Calculated properties

Formula; Symmetry; Functional; V/N [Å³ per atom]; observed
cesium carbonate; P2_1/c; rVV10; 20.7; volume 21.21 Å³/atom (diffraction)
In; I4/mmm; LDA; 24.6; volume 26.14 Å³/atom (diffraction)
CuMnO2; C2/m; r2SCAN+D4; 11.4; volume 11.38 Å³/atom (diffraction)
C15 YFe2; Fd-3m; revTPSS; 15.5; -
KCu4AsS4; P2_1; PBE+D3; 18.7; volume 19.65 Å³/atom (293 K, diffraction)
Th3Si2; P4/mbm; optB86b-vdW; 25.3; volume 25.50 Å³/atom (diffraction)
BaHgS2; Pmc2_1; MS2; 28.1; volume 27.86 Å³/atom (296 K, diffraction)
pyrite-type silicon diphosphide; Pa-3; rev-vdW-DF2; 15.8; volume 15.28 Å³/atom (diffraction)
hexagonal magnesium diboride; -; r²SCAN; 9.6; volume 9.68 Å³/atom (diffraction)
Zr2Co; I4/mcm; PBE; 18.4; volume 18.62 Å³/atom (diffraction)
phosphorus pentaselenide; P2_1/c; r2SCAN+rVV10; 26.8; volume 26.97 Å³/atom (295 K, diffraction)
GdAg2; I4/mmm; HSEsol; 21.3; volume 21.84 Å³/atom (diffraction)
cubic perovskite calcium zirconate; -; r2SCANh; 13.8; volume 12.99 Å³/atom (diffraction)
Rb2AgVS4; Fddd; vdW-DF3-opt2; 27.0; volume 28.16 Å³/atom (diffraction)
CsLu7Se11; Cmce; BEEF-vdW; 29.7; volume 28.19 Å³/atom (293 K, diffraction)
dicopper antimonide; P4/nmm; r2SCAN+D4; 15.9; volume 16.28 Å³/atom (diffraction)